Simulation summary

Sr3Fe2O5Br2 (space group I4/mmm), +1.5% biaxial strain in the (001) plane by r2SCAN+rVV10 (remark: not the ground state) → DOS near EF (about ±0.4 eV) 0.143 states/eV per atom, spin polarization near EF -44.36 %, largest atomic spin magnetic moment 3.679 Bohr magnetons, E(ε) − E(0) 4.409 meV atom⁻¹, average in-plane stress (tensile positive) 2.659 GPa [measured: unstrained Sr3Fe2O5Br2 (I4/mmm): ordered moment = 4.08 μB (for Fe, 4 K, neutron powder diffraction)]
lead germanide (Pb2Ge) (space group Fm-3m, #225) by PET-MAD-S 1.6 (machine-learned potential) → volume 30.7 Å³ per atom
SnSSe (space group P3m1, #156), constrained to the GeSSe lattice by PET-MAD-S 1.6+D3(BJ) (machine-learned potential) → bulk modulus B 73 GPa
potassium silver selenide (K5AgSe3) (space group P-62m, #189), (0001) plane strained biaxially by +1.5%, remaining dimensions unchanged by GGA-PBEsol (remark: without LO-TO splitting) → top zone-centre optical mode 165 1/cm